CsCrF4 (P-62m): calculated and measured properties

Lattice constant a: calculated: PBE+U 9.834 Å; GGA-PBEsol 9.551 Å | expt.: 9.619 Å (powder, 298 K, X-ray Rietveld); 9.65 Å (hexagonal, 298 K, X-ray diffraction)
Lattice constant c: calculated: GGA-PBEsol 3.867 Å; PBE+U 3.966 Å | expt.: 3.857 Å (293 K, diffraction); 3.847 Å (powder, 298 K, X-ray Rietveld)
Volume: calculated: PBE+U 18.45 Å³/atom; r²SCAN 17.2 Å³/atom; GGA-PBE 18.16 Å³/atom; PET-OMat-S (machine-learned potential) 18.45 Å³/atom; GGA-PBEsol 16.97 Å³/atom; r²SCAN+rVV10 16.7 Å³/atom; r²SCAN+U+rVV10 16.76 Å³/atom; r²SCAN+U 17.24 Å³/atom | expt.: 17.28 Å³/atom (293 K, diffraction)
Curie-Weiss temperature: calculated: r²SCAN+U fit to orders -73 K; r²SCAN+U -77 K | expt.: -145 K (polycrystal, fit above 250 K, SQUID magnetometry); -104 K (magnetic susceptibility)